DFT results

According to PBE, trigonal MgCd2Se3 in P3m1 has a lowest zone-center optical phonon frequency (negative if imaginary) of 32.40 cm-1.
According to PET-MAD-S 1.6 (machine-learned potential), Li2CuN in P3m1 has a lowest zone-center optical phonon frequency (negative if imaginary) of 106.5 cm-1.
According to MACE-MPA-0 (machine-learned potential), tetragonal CuAgCl2 in P-4m2 (at 2 GPa) (remark: doubtful: it relaxed to a cell whose proportions differ from the given one's by over 8%) has a lowest zone-center optical phonon frequency (negative if imaginary) of 26.87 cm-1.
According to GFN1-xTB (tight binding), cubic BP (ε_biax = +3% in the (001) plane) has a lowest zone-center optical phonon frequency (negative if imaginary) of 744.7 cm-1.
At the SevenNet-0 (machine-learned potential) level, AgCuSn2 in P-3m1 shows a lowest zone-center optical phonon frequency (negative if imaginary) of 73.48 cm-1.
At the PBEsol level, orthorhombic CsNaCl2 in Cmcm shows a lowest zone-center optical phonon frequency (negative if imaginary) of 33.69 cm-1, a relative permittivity εr (electronic contribution, averaged over directions) of 2.648 and a long-wavelength index of refraction (isotropic average) of 1.627.
According to PET-OMat-S (machine-learned potential), monoclinic Fe3Pt2Pd3Mn4 in P2/m (remark: not the ground state) has a lowest zone-center optical phonon frequency (negative if imaginary) of 65.42 cm-1.
According to PET-OMat-S (machine-learned potential), rhombohedral Mn2NiAuAs2 in R3m has a lowest zone-center optical phonon frequency (negative if imaginary) of 46.48 cm-1.
According to MACE-MPA-0 (machine-learned potential), rhombohedral CsICl2 in R-3m (under +1.5% shear between [0001] and [1-100]) has a lowest zone-center optical phonon frequency (negative if imaginary) of 31.13 cm-1.
According to PBE, Pb2SSe in R-3m (at 4.5 GPa) has a lowest zone-center optical phonon frequency (negative if imaginary) of 63.17 cm-1.
According to PET-OMat-S (machine-learned potential), Al3PAsSb in Imm2 has a lowest zone-center optical phonon frequency (negative if imaginary) of 71.20 cm-1.
At the Tersoff (force field) level, monoclinic GeSi2 in C2/m (ε_biax = -1.5% in the (001) plane) shows a lowest zone-center optical phonon frequency (negative if imaginary) of 153.2 cm-1.
At the PBEsol level, tetragonal NbAs in I41md (ε_biax = -1.2% in the (001) plane) shows a lowest zone-center optical phonon frequency (negative if imaginary) of 150.9 cm-1.
At the PBE level, tetragonal SrFeCO2 in P4/mmm shows a lowest zone-center optical phonon frequency (negative if imaginary) of -313.2 cm-1.
According to PBEsol, wurtzite AlN in P63mc (using the GaN cell parameters) has a lowest zone-center optical phonon frequency (negative if imaginary) of 233.3 cm-1, a relative permittivity εr (electronic contribution, averaged over directions) of 4.753, a long-wavelength index of refraction (isotropic average) of 2.180 and a ne − no of 0.059. When unstrained AlN (P63mc) is measured, the electronic permittivity is 4.6. When unstrained AlN (wurtzite, P63mc) is measured, the refractive index is 2.1 (at 555 nm, 300 K).
According to MACE-MPA-0 (machine-learned potential), cubic CaTiO3 in Pm-3m (using the PbTiO3 cell parameters) has a lowest zone-center optical phonon frequency (negative if imaginary) of -185.7 cm-1.
According to GFN1-xTB (tight binding), cubic Al4As3P in P-43m has a lowest zone-center optical phonon frequency (negative if imaginary) of 66.26 cm-1.
At the MACE-MPA-0+D3(BJ) (machine-learned potential) level, brucite MgH2O2 in P-3m1 (under +6.75% shear between [0001] and [1-100]) shows a lowest zone-center optical phonon frequency (negative if imaginary) of 275.7 cm-1.
At the PBEsol level, SrZn2PAs in P3m1 shows a lowest zone-center optical phonon frequency (negative if imaginary) of 74.11 cm-1.
According to CHGNet 0.3.0 (machine-learned potential), L12 Ag3In (at 10 GPa) has a lowest zone-center optical phonon frequency (negative if imaginary) of 103.7 cm-1.
According to optB88-vdW, rhombohedral ReSSe in R3m has a lowest zone-center optical phonon frequency (negative if imaginary) of 159.6 cm-1.
According to PET-OMat-S (machine-learned potential), IrCu2Al in R3m has a lowest zone-center optical phonon frequency (negative if imaginary) of 58.99 cm-1.
At the r2SCAN level, cubic Lu3ScS4 in Pm-3m shows a lowest zone-center optical phonon frequency (negative if imaginary) of 71.52 cm-1.
According to PBE, hcp Ag in P63/mmc (+1.5% biaxial strain in the (0001) plane, other dimensions held) has a lowest zone-center optical phonon frequency (negative if imaginary) of 64.09 cm-1.
According to PET-OMat-S (machine-learned potential), monoclinic Ge6SSe2Te3 in C2/m has a lowest zone-center optical phonon frequency (negative if imaginary) of -110.2 cm-1.
According to PBEsol, monoclinic HfO2 in P21/c (at 6 GPa) has a lowest zone-center optical phonon frequency (negative if imaginary) of 137.0 cm-1, a relative permittivity εr (electronic contribution, averaged over directions) of 4.945 and a long-wavelength index of refraction (isotropic average) of 2.224. When HfO2 (monoclinic, P21/c) is measured, the refractive index is 2.03 (film, at 550 nm, spectroscopic ellipsometry). When HfO2 (phase not stated) at ambient pressure is measured, the electronic permittivity is 4 (refractive index squared).
According to PET-OMAD-S (machine-learned potential), tetragonal HfZrC2 in P4/mmm (-4.5% strain applied along the [100] axis) has a lowest zone-center optical phonon frequency (negative if imaginary) of 170.2 cm-1.
According to PBEsol, anatase TiO2 has a lowest zone-center optical phonon frequency (negative if imaginary) of 139.7 cm-1, a relative permittivity εr (electronic contribution, averaged over directions) of 6.716, a long-wavelength index of refraction (isotropic average) of 2.592 and a ne − no of -0.113. When it is measured, the electronic permittivity is 6.25 (anatase, single crystal, from square of refractive index), the refractive index is 2.5612 (anatase, at 589.3 nm) and the size of the birefringence is 0.07 (anatase, single crystal, at 589 nm).
At the r2SCAN level, trigonal CdZnSe2 in P3m1 (at 4 GPa) shows a lowest zone-center optical phonon frequency (negative if imaginary) of 34.53 cm-1.
At the PBEsol level, AlB2-type ThAl2 shows a lowest zone-center optical phonon frequency (negative if imaginary) of 149.7 cm-1.
According to GFN1-xTB (tight binding), trigonal InGaPAs in P3m1 has a lowest zone-center optical phonon frequency (negative if imaginary) of 38.50 cm-1.
At the MACE-MPA-0 (machine-learned potential) level, rhombohedral Pb2HfTiO6 in R3m shows a lowest zone-center optical phonon frequency (negative if imaginary) of -31.04 cm-1.